We ran r²SCAN on Pt4Ga3 in P4/mmm and found that its formation enthalpy is -0.56 eV per atom.
When LiSrAs in P-62m is calculated with PBE, the formation enthalpy is -1.01 eV per atom.
We ran r²SCAN on ScCuAl in Amm2 and found that its atomic volume is 16.2 Å³ per atom.
When ZnMn2O3 in Imm2 is calculated with r²SCAN, the atomic volume is 12.5 Å³ per atom.
We ran r²SCAN on CuFeO(PO4) in C2/c and found that its energy gain of the FM state over the most stable alternative spin configuration is -84 meV per magnetic atom.
When MnCo3P2 in Pmn21 is calculated with r²SCAN, the maximum on-site magnetic moment is 3.23 Bohr magnetons, the magnetisation μ_0M is 0.00 T, the unsigned degree of spin polarisation at E_F is 0.0 % and the energy gain of the FM state over the most stable alternative spin configuration is -5 meV per magnetic atom.
We ran a fit to the RPA's screening (on r2SCAN's bands) on Nowotny–Juza LiCdP and found that its range-separation parameter is 1.21 Å⁻¹.
When Ba3Fe8Ge2As6 in Amm2 is calculated with r²SCAN, the maximum on-site magnetic moment is 2.90 Bohr magnetons, the magnetisation μ_0M is 0.00 T and the energy gain of the FM state over the most stable alternative spin configuration is -200 meV per magnetic atom.
When Ba2N in R-3m is calculated with rev-vdW-DF2, the atomic volume is 34.0 Å³ per atom. As measured, it has a volume of 35.03 Å³/atom (293 K, diffraction).
We ran r²SCAN on Ac2MgTiO6 in R-3 and found that its net spin moment is 0.00 μ_B/atom.
When RbSrF3 in R-3 is calculated with HSE06, the atomic volume is 22.2 Å³ per atom.
When TbHg3 in P63/mmc is calculated with PBE (remark: 4f moments left out), the net spin moment is 0.00 μ_B/atom.
We ran r²SCAN on KNi2P2 in Cmcm and found that its atomic volume is 18.9 Å³ per atom.
We ran PBE on RbV2O4 in C2/m and found that its calculated bandgap energy is 0.00 eV.
When NaNi2O4 in R-3m is calculated with r2SCAN+rVV10, the calculated smallest direct gap is 0.07 eV.
When AlRhS3 in R3c is calculated with r²SCAN, the theoretical density is 4.47 g/cm3, the energy relative to competing phases is 28 meV per atom and the cohesive energy (E_coh) is 4.49 eV per atom.
When PrFe2Si2 in I4/mmm (NM calculation) is calculated with r²SCAN, the incompressibility is 125 GPa.
We ran r²SCAN on thortveitite-type In2Ge2O7 in C2/m and found that its modulus of elasticity in shear is 53.8 GPa and its elastic modulus (E) is 144 GPa.
We ran r2SCAN+D4 on PHCl8 in Cm and found that its theoretical density is 1.91 g/cm3 and its energy relative to competing phases is -6 meV per atom.
When TaAl2 in P63/mmc is calculated with r²SCAN, the formation enthalpy is -0.26 eV per atom.
We ran r²SCAN on Co2BeGe2 in I4/mmm and found that its net spin moment is 0.00 μ_B/atom.
We ran PBE on ReP in P213 and found that its formation enthalpy is -0.29 eV per atom.
We ran r2SCAN+U on MnU2O6 in C2/m and found that its theoretical density is 9.21 g/cm3.
When Hg2Pd3VSe6 in P-3m1 is calculated with r²SCAN, the theoretical density is 8.18 g/cm3, the energy relative to competing phases is 27 meV per atom, the cohesive energy (E_coh) is 3.22 eV per atom and the DOS at E_F is 0.23 per eV per atom.